Computed values

| compound | symmetry | measured | method | volume [Å³ per atom] |
|---|---|---|---|---|
| Ag₅Ga₆O₁₂ | P3̄m1 | - | r2SCAN | 12 |
| BiBAsO3(BO3) | P213 | - | r2SCAN | 13 |
| Pd₁₁S₂ | P4̄m2 | - | r2SCAN | 16 |
| SrZrN2 | R-3m | - | r2SCAN | 15 |
| β′-TiCu₄ | - | - | r2SCAN | 12 |
| Ti₄Pd₂₀AgAu₁₁In₄ | P2/m | - | r2SCAN | 16 |
| Ba2SrIn2O6 | C2/m | - | HSE06 | 17 |
| BaZn₃Al₂ | Cmcm | - | r2SCAN | 20 |
| 6H-BN | - | BN (F-43m): volume = 5.91 Å³/atom (diffraction) | r²SCAN+rVV10 | 6 |
| OsBeSi | Fdd2 | - | r2SCAN | 11 |
| Ta₇Nb₃C₅P₆ | P2/m | - | r2SCAN | 14 |
| CdBeTe₂ | I4̄2d | - | r2SCAN | 28 |